First-principles data

compound, space group, case, method, result, experiment
cubic AgSbO₃, Fd3̄m, with r2SCAN cell and atomic positions, G0W0 from r²SCAN, calculated energy gap 2.71 eV, "band gap 2.3 eV (powder, spectroscopic ellipsometry)"
BaIrIn4, Pmma, electrons, HSE06 + spin-orbit coupling, thermopower S with 1e+18 carriers/cm³ at 300 K 4 μV/K; thermopower S with 1e+19 carriers/cm³ at 300 K 4 μV/K; thermopower S with 1e+20 carriers/cm³ at 300 K 4 μV/K; thermopower S with 1e+21 carriers/cm³ at 300 K 3 μV/K, -